Computed values

Compound & Symmetry & System & Functional & Remark & Ionization energy [eV] & experiment \\
\hline
K2NiF4-type Rb$_{2}$CdCl$_{4}$(100) surface & - & thickness t = 10.4 Å & DFT (PBEsol) & - & 6.24 & - \\
theta-Al$_{2}$O$_{3}$(001) surface & - & thickness t = 21.9 Å & PBE+rVV10L & - & 6.59 & - \\
monoclinic InSe & C2/m & sheet, 1 layer & PBE+D3(BJ) & - & 5.44 & - \\
orthorhombic ordered In$_{0.2}$Ga$_{0.8}$As(100) surface & Imm2 & thickness t = 4.1 Å & WC & - & 5.18 & - \\
orthorhombic ordered GeS$_{0.5}$Se$_{0.5}$ & Pmc2$_{1}$ & two-dimensional structure, 1 ML & DFT-LDA & - & 4.87 & GeS0.5Se0.5 (alloy, Pnma): ionisation energy = 5.6 eV (XPS) \\
orthorhombic MgAu$_{2}$SiS$_{4}$ & Pmn2$_{1}$ & two-dimensional structure, 1 ML & optB86b-vdW & - & 5.44 & - \\
Ga4Te3S & - & sheet & vdW-DF-cx & doubtful & 5.52 & - \\
InGaAlP3 & P3m1 & (11-20) surface, 4.0 Å film & PBE0@PBE & - & 6.52 & - \\
YbH2 & Pnma & (110) surface, 7.4 Å film & r2SCAN meta-GGA & 4f levels left out & 4.87 & - \\
orthorhombic Cd$_{2}$ZnTe$_{3}$(010) surface & Imm2 & thickness t = 6.7 Å & DFT (PBEsol) & - & 5.12 & - \\
SnSi3 & P3m1 & (11-20) surface, 6.1 Å film, hydrogen-capped & HSE03 & - & 5.44 & - \\
3R-WS$_{2}$ & - & two-dimensional structure, 1 ML & PBE0@PBE & - & 6.27 & WS2 (R3m): ionisation energy = 5.74 eV (film, 1 layer) \\